Computed values

formula, symmetry, case, theory, remark, result, observed
Ta3Mo3N4, P4mm, "O_{N} (site 4 of 4), 5% O", r2SCAN, -, lattice constant a 3.030 Å; lattice constant c 12.61 Å; mean distance from the doped site to its 6 nearest neighbours 2.251 Å; change in volume per atom 0.058 %, -
LiAl3, -, "(111)-oriented slab, about 12 Å thick, with Ga for the outermost Al", PBEsol, -, work function 4.09 eV, -
In2GaSe2S, Cm, "isolated sheet, 2 layers", PBE+D3(BJ), -, cleavage energy 0.30 J/m², -
Ba2Ag2PBi, P-6m2, -, PBE+D3, doubtful, density of states within about 0.2 eV of the Fermi level 0.090 states/eV per atom, -
Zr2TiPtSi4, Pm, "As_{Si} (site 2 of 4), under -2% of biaxial strain in the (001) plane (on the ordered crystal's own axes), 6.25% As", PBEsol, "doubtful: the average over energy may be far from the value at the Fermi level itself, and can even change the other way", density of states within about 0.4 eV of the Fermi level 0.539 states/eV per atom, -
La4Y2O9, C2/m, "(001) facet, 8.8 Å film", SevenNet-l3i5 (machine-learned potential), -, surface energy 0.51 J/m², -
SrCuP, P63/mmc, "Cd substituting for Cu, 12.5% Cd", r2SCAN, -, lattice constant a 4.128 Å; lattice constant c 8.658 Å; mean distance from the doped site to its 3 nearest neighbours 2.519 Å; change in volume per atom 2.732 %, -
PdPtGe2, Pmn21, -, WC, -, density of states within about 0.4 eV of the Fermi level 0.280 states/eV per atom, -
In6PSb5, P-3m1, "(10-10) facet, 7.3 Å film", r2SCAN, doubtful: it includes the strain energy of another functional's geometry, surface energy 0.38 J/m², -
yttrium tantalate, P21, "Ta_{Y}^0, 24-atom cell, from the pure elements", PBE, -, defect formation energy 4.57 eV, -
YSc3Al2N6, C2, -, PBE, -, mean distance from Sc to its 6 nearest neighbours 2.247 Å; mean distance from Y to its 6 nearest neighbours 2.324 Å, -
Ba3Al2Si2, Immm, "(010) facet, 12.8 Å film", PBE, -, mean distance to the nearest neighbour 2.925 Å; distance between the film's outermost nuclei 10.33 Å; shortest distance between two atoms 2.517 Å, -
LaRuSi3, I4mm, "(100) facet, 4.3 Å film", rev-vdW-DF2, doubtful: it includes the strain energy of another functional's geometry, surface energy 1.54 J/m², -
ZrSn2GeO8, Pm, -, PBEsol, -, volume 11.7 Å³ per atom, -
Li3Ga2, R-3m, -, PET-OMAD-S (machine-learned potential), -, volume 14.7 Å³ per atom, volume 15.30 Å³/atom (diffraction)
LaZn3Pb2, P6/mmm, -, PET-OMat-S (machine-learned potential), -, volume 24.9 Å³ per atom, -
SnGeSiN4, Cc, "Ga_{Sn}, 1 in 4", r2SCANh, "doubtful: the moment doesn't fit the electron count, so bands are partly filled on this k-mesh", calculated widest gap near the Fermi level 2.535 eV; calculated gap between filled and empty levels 0.000 eV; net spin moment of the cell 0.750 μB; largest spin moment on one atom 0.148 μB, -
CaCuF4, I4/mcm, "neutral Ca vacancy, 24-atom cell", PBE, doubtful, calculated gap between filled and empty levels 0.000 eV, -
CaF2-type platinum dialuminide, -, "(110) facet, 12.5 Å film", optB86b-vdW, -, work function 4.70 eV, -
Si4GeC3, P-43m, "Ge_{i}^0, 32-atom cell, from the pure elements", PBE, doubtful: it includes the strain energy of another functional's geometry, defect formation energy 3.83 eV, -
SiSbAsO7, P63, -, PBE, -, volume 14.4 Å³ per atom, -
V3Al, Pm-3n, "Cd_{Al}, 1 in 8", PBEsol, -, substitution energy 1.48 eV, -
In2AlP3, P-3m1, -, PBEsol, -, density of states within about 0.2 eV of the Fermi level 0.474 states/eV per atom, -
CdZn2Se3, P3m1, -, PBE+D3(BJ), doubtful: it includes the strain energy of another functional's geometry, energy of formation -0.62 eV per atom, -
CaV2O6, C2/m, -, PBEsol, -, volume 14.5 Å³ per atom, -
Fe3Ga, -, "(110)-oriented slab, about 8 Å thick, with Ru for the outermost Fe", PBEsol, -, net moment 0.88 μB per atom, -
CoPd2Ni, Pmm2, "Fe_{Co}, 12.5% Fe", PBEsol, -, density of states within about 0.4 eV of the Fermi level 1.161 states/eV per atom; spin polarisation near the Fermi level -60.74 %; net spin moment of the cell 26.85 μB; largest spin moment on one atom 3.006 μB, -
HfZrTiGeO8, I-4, -, HSE06, -, calculated band gap 4.86 eV, -
beta-InSe, P63/mmc, "sheet, 2 layers", r2SCAN, -, electron affinity 4.42 eV, "InSe (layered, R3m): electron affinity 4.45 eV (few layers)"
indium monotelluride, P63/mmc, -, PBE, -, lattice constant a 4.328 Å; lattice constant c 7.672 Å; density 6.468 g/cm³; mean distance to the nearest neighbour 3.150 Å; shortest distance between two atoms 3.150 Å, "InTe (tetragonal, I4/mcm): density 6.29 g/cm³"
HfW, Pm-3m, "(110) surface, 7.0 Å film", r2SCAN, -, work function 4.68 eV, -
Sc3Al2N5, C2/m, -, LDA, doubtful: it includes the strain energy of another functional's geometry, energy of formation -2.01 eV per atom, -